AlN (aluminum nitride) by PW91 (remark: without LO-TO splitting) → top optical phonon 706 cm⁻¹ [experiment: AlN (F-43m): highest zone-centre phonon = 646 cm⁻¹ (film, infrared spectroscopic ellipsometry)]
Fe1 Li1 N1 (P6₃mc), uniaxial ε_[0001] = +1.5%, ε⊥ = 0 by MACE-MPA-0 (machine-learned potential) (remark: doubtful: it relaxed to a cell whose proportions differ from the given one's by over 8%; without LO-TO splitting) → top optical phonon 431 cm⁻¹